Na3InP2 (Ibam) | PBEsol | volume 24.4 Å³ per atom [measured: Na3InP2 (P21/c): volume 22.15 Å³/atom (diffraction)]
SrIrCuZn (R3m), ε_[1-100] = -0.5%, uniaxial | PBEsol (remark: without LO-TO splitting) | highest zone-center phonon frequency 249 cm⁻¹
BaSr3H4N4 (Imm2) | MS-PBEl | volume 16.4 Å³ per atom
AgGeSiP3 (Cm) | PET-OMAD-S (machine-learned potential) | shear modulus (Hill average) 36.80 GPa | Young's modulus (Hill average) 96.54 GPa | Poisson's ratio (Hill average) 0.312 | longitudinal speed of sound in a polycrystal 5.652 km/s | transverse speed of sound in a polycrystal 2.957 km/s | elastic Debye temperature 363.9 K
NbPt (P4/mmm) | WC | density of states within about 0.2 eV of the Fermi level 0.596 states/eV per atom | mean Fermi velocity 6.156 10⁵ m/s
Fe3Cu4Ga (P4/mmm) | PBEsol | transverse speed of sound in a polycrystal 2.764 km/s | elastic Debye temperature 407.9 K
NiAuIn4 (P4/mmm) | PBEsol | volume 21.1 Å³ per atom
VCo3Si4 (R3) | PBEsol | bulk modulus 209 GPa